{"formula": "NiPS3", "sg": "C2/m, #12", "case": "+5.4% shear deformation between [010] and [001]", "xc": "optB88-vdW", "theoretical Eg (direct) [eV]": 0.685, "observed": "unstrained NiPS3 (monoclinic layered, C2/m): band gap = 1.8 eV (single crystal, spectroscopic ellipsometry)"}
{"formula": "InNbO4", "sg": "Cmmm, #65", "case": "+2% (001) biaxial strain, out-of-plane dimension fixed", "xc": "HSE06@PBE", "theoretical Eg (direct) [eV]": 3.890}
{"formula": "ordered AlTe0.25Se0.5S0.25", "sg": "R3m, #160", "xc": "PBE+D3(BJ)", "theoretical Eg (direct) [eV]": 1.319}
{"formula": "Ti2Pt2AlP", "sg": "R3m, #160", "xc": "GW (G0W0@PBE)", "theoretical Eg (direct) [eV]": 0.908}